Computed values

Q: What does r2SCAN give for FeMn3NbTi (P63mc)?
A: The atomic volume is 13.5 Å3/atom.

Q: What does r2SCAN give for AlGe (Pmma)?
A: The atomic volume is 19.5 Å3/atom.

Q: What does r2SCAN give for WTiInN2 (P4/nmm)?
A: The atomic volume is 13.9 Å3/atom.

Task: estimate the r2SCAN+rVV10 result for CdSrCs4Te4 (I222).
Answer: atomic volume 47.9 Å3/atom

Q: What does r2SCAN+rVV10 give for ordered In0.5Ga1.5Se3 (P1)?
A: The atomic volume is 25.9 Å3/atom.

Task: estimate the r2SCAN result for CaPtH6 (P63mc).
Answer: atomic volume 11.3 Å3/atom

Q: What does r2SCAN give for ordered Ta0.25Nb0.75BeB (P-6m2)?
A: The atomic volume is 10.0 Å3/atom.

Task: estimate the r2SCAN+rVV10 result for MgSb2SiTe6 (P3).
Answer: atomic volume 31.8 Å3/atom

Task: estimate the r2SCAN result for MoTiZn2N4 (Pm).
Answer: atomic volume 11.1 Å3/atom

Task: estimate the r2SCAN result for Al2Fe (Fd-3m).
Answer: atomic volume 13.6 Å3/atom

Q: What does r2SCAN give for Zn3Mn2V5 (Pmma)?
A: The atomic volume is 13.6 Å3/atom.

Task: estimate the r2SCAN+rVV10 result for Cu3ZnO4 (P42/mmc).
Answer: atomic volume 10.9 Å3/atom

Q: What does r2SCAN+rVV10 give for Mg2S2O4 (P2221)?
A: The atomic volume is 13.9 Å3/atom.

Q: What does r2SCAN give for Hf3B (Pnma)?
A: The atomic volume is 17.9 Å3/atom.

Task: estimate the r2SCAN result for Cu3HoPb2Sr2O8 (P4/mmm).
Answer: atomic volume 14.2 Å3/atom

Task: estimate the r2SCAN result for LiV2Mo4N8 (Pbam).
Answer: atomic volume 9.7 Å3/atom

Q: What does r2SCANh give for ordered Sr0.5Ca0.5HfTa2O6 (Pmmm)?
A: The atomic volume is 12.5 Å3/atom.

Task: estimate the r2SCAN result for Cu2TiO4 (P2/m).
Answer: atomic volume 10.6 Å3/atom

Q: What does r2SCAN+rVV10 give for ZrSbAs (Pnnm)?
A: The atomic volume is 22.0 Å3/atom.

Task: estimate the r2SCAN result for HgLa5As2O (I4/mcm).
Answer: atomic volume 27.9 Å3/atom

Task: estimate the r2SCAN+rVV10 result for RuLaF7 (P21/c).
Answer: atomic volume 14.0 Å3/atom

Task: estimate the r2SCAN+rVV10 result for MoCoSrN3 (P21).
Answer: atomic volume 14.5 Å3/atom

Q: What does r2SCAN give for MgB7 (Amm2)?
A: The atomic volume is 8.2 Å3/atom.
As measured, MgB7 (Imma) has a volume of 7.95 Å³/atom (293 K, diffraction).

Q: What does r2SCAN+rVV10 give for Ta3CoLi2S7 (Pm)?
A: The atomic volume is 16.9 Å3/atom.